Simulation summary

monoclinic HgAlGaSe2 in C2/m, no. 12 was studied in r²SCAN, where its isotropic aggregate VP equals 2.490 km s⁻¹, its transverse acoustic velocity vT in polycrystalline form equals 1.391 km s⁻¹ and its Debye characteristic temperature from elastic data equals 152.0 K.
cubic Mo6CuAl in Pm-3, no. 200 was studied in PET-MAD-S 1.6 (machine-learned potential), where its isotropic aggregate VP equals 6.134 km s⁻¹, its transverse acoustic velocity vT in polycrystalline form equals 3.540 km s⁻¹ and its Debye characteristic temperature from elastic data equals 476.1 K.
Co2PtPd in P4/mmm was studied in GGA-PBEsol, where its isotropic aggregate VP equals 5.330 km s⁻¹, its transverse acoustic velocity vT in polycrystalline form equals 2.899 km s⁻¹ and its Debye characteristic temperature from elastic data equals 411.4 K.
Within GGA-PBEsol, Ba2HfZrAu4Ga4 in Imm2 is found to have an isotropic aggregate VP of 3.648 km s⁻¹, a transverse acoustic velocity vT in polycrystalline form of 1.971 km s⁻¹ and a Debye characteristic temperature from elastic data of 232.6 K.
monoclinic Ba4Tl3InSb4 in Cm, no. 8 was studied in GGA-PBEsol, where its isotropic aggregate VP equals 2.861 km s⁻¹, its transverse acoustic velocity vT in polycrystalline form equals 1.608 km s⁻¹ and its Debye characteristic temperature from elastic data equals 159.9 K.
tetragonal ordered Ti3Mo0.5W1.5Al in I4mm, no. 107 was studied in GGA-PBEsol, where its isotropic aggregate VP equals 5.299 km s⁻¹, its transverse acoustic velocity vT in polycrystalline form equals 2.676 km s⁻¹ and its Debye characteristic temperature from elastic data equals 356.8 K.
orthorhombic RuCuAl in Fmmm, no. 69 was studied in GGA-PBEsol, where its isotropic aggregate VP equals 5.631 km s⁻¹, its transverse acoustic velocity vT in polycrystalline form equals 2.462 km s⁻¹ and its Debye characteristic temperature from elastic data equals 350.0 K.
Within SevenNet-l3i5+D3(BJ) (machine-learned potential), monoclinic InGa3Al2P4As2 in Cm, no. 8 is found to have an isotropic aggregate VP of 5.374 km s⁻¹, a transverse acoustic velocity vT in polycrystalline form of 2.905 km s⁻¹ and a Debye characteristic temperature from elastic data of 345.8 K.
tetragonal ordered ZnSe0.5Te0.5 in I-42d, no. 122 was studied in GGA-PBEsol, where its isotropic aggregate VP equals 4.060 km s⁻¹, its transverse acoustic velocity vT in polycrystalline form equals 2.163 km s⁻¹ and its Debye characteristic temperature from elastic data equals 245.9 K.
Within PET-MAD-S 1.6 (machine-learned potential), cubic NaIn2GaF6 in Fm-3m, no. 225 is found to have an isotropic aggregate VP of 3.987 km s⁻¹, a transverse acoustic velocity vT in polycrystalline form of 1.943 km s⁻¹ and a Debye characteristic temperature from elastic data of 264.3 K.
cubic RbVN2 in Fd-3m, no. 227 was studied in GGA-PBEsol, where its isotropic aggregate VP equals 6.404 km s⁻¹, its transverse acoustic velocity vT in polycrystalline form equals 3.076 km s⁻¹ and its Debye characteristic temperature from elastic data equals 397.1 K.
Within PET-OMat-S (machine-learned potential), cubic La3InS in Pm-3m, no. 221 is found to have an isotropic aggregate VP of 3.868 km s⁻¹, a transverse acoustic velocity vT in polycrystalline form of 2.119 km s⁻¹ and a Debye characteristic temperature from elastic data of 218.5 K.
cubic copper selenophosphate in P-43m, no. 215 was studied in HSE03, where its isotropic aggregate VP equals 4.278 km s⁻¹, its transverse acoustic velocity vT in polycrystalline form equals 2.180 km s⁻¹ and its Debye characteristic temperature from elastic data equals 264.1 K.
Within MACE-MPA-0 (machine-learned potential), cubic Li2TlP in Fm-3m, no. 225 is found to have an isotropic aggregate VP of 3.127 km s⁻¹, a transverse acoustic velocity vT in polycrystalline form of 1.027 km s⁻¹ and a Debye characteristic temperature from elastic data of 132.4 K.
Within GGA-PBEsol, tetragonal Hf2PdPt5 in I4/mmm, no. 139 is found to have an isotropic aggregate VP of 4.658 km s⁻¹, a transverse acoustic velocity vT in polycrystalline form of 2.525 km s⁻¹ and a Debye characteristic temperature from elastic data of 334.6 K.
Within MACE-MPA-0 (machine-learned potential), cubic Zr3SnH in Pm-3m, no. 221 (remark: doubtful: the cell is unstable against strain in DFT) is found to have an isotropic aggregate VP of 5.101 km s⁻¹, a transverse acoustic velocity vT in polycrystalline form of 2.423 km s⁻¹ and a Debye characteristic temperature from elastic data of 310.5 K.
rhombohedral YGaF6 in R-3, no. 148 was studied in GGA-PBEsol (remark: doubtful: two programs disagree under PBEsol), where its isotropic aggregate VP equals 3.156 km s⁻¹.
orthorhombic Zr3Ti3MnCo2Pd3 in Cmm2, no. 35 was studied in GGA-PBEsol (remark: doubtful: it relaxed to a cell whose proportions differ from the given one's by over 8%), where its isotropic aggregate VP equals 5.262 km s⁻¹, its transverse acoustic velocity vT in polycrystalline form equals 2.357 km s⁻¹ and its Debye characteristic temperature from elastic data equals 319.8 K.
tetragonal ordered BaSr0.5Ca3.5Mg in I4mm, no. 107 was studied in GGA-PBEsol, where its isotropic aggregate VP equals 3.447 km s⁻¹, its transverse acoustic velocity vT in polycrystalline form equals 1.900 km s⁻¹ and its Debye characteristic temperature from elastic data equals 182.7 K.
Zr2MoRh in Fm-3m was studied in PET-OMAD-S (machine-learned potential), where its isotropic aggregate VP equals 5.022 km s⁻¹, its transverse acoustic velocity vT in polycrystalline form equals 2.460 km s⁻¹ and its Debye characteristic temperature from elastic data equals 317.4 K.
cubic PdSn2 in Fm-3m, no. 225 was studied in PET-OMAD-S (machine-learned potential), where its isotropic aggregate VP equals 3.536 km s⁻¹, its transverse acoustic velocity vT in polycrystalline form equals 1.304 km s⁻¹ and its Debye characteristic temperature from elastic data equals 156.5 K. In the lab, PdSn2 (tetragonal, I41/acd) shows a Debye temperature of 172.2 K (calorimetric, low-temperature heat capacity).
orthorhombic Ti2VSi2Ge in Cmmm, no. 65 was studied in GGA-PBEsol, where its isotropic aggregate VP equals 6.321 km s⁻¹, its transverse acoustic velocity vT in polycrystalline form equals 3.087 km s⁻¹ and its Debye characteristic temperature from elastic data equals 427.8 K.
monoclinic ordered Zn0.75Cd0.25S0.25Se0.5Te0.25 in Cm, no. 8 was studied in GGA-PBEsol, where its isotropic aggregate VP equals 4.129 km s⁻¹, its transverse acoustic velocity vT in polycrystalline form equals 2.118 km s⁻¹ and its Debye characteristic temperature from elastic data equals 244.1 K.
tetragonal TaPdRhAl in I4/mmm, no. 139 was studied in HSE, where its isotropic aggregate VP equals 5.587 km s⁻¹, its transverse acoustic velocity vT in polycrystalline form equals 3.076 km s⁻¹ and its Debye characteristic temperature from elastic data equals 417.9 K.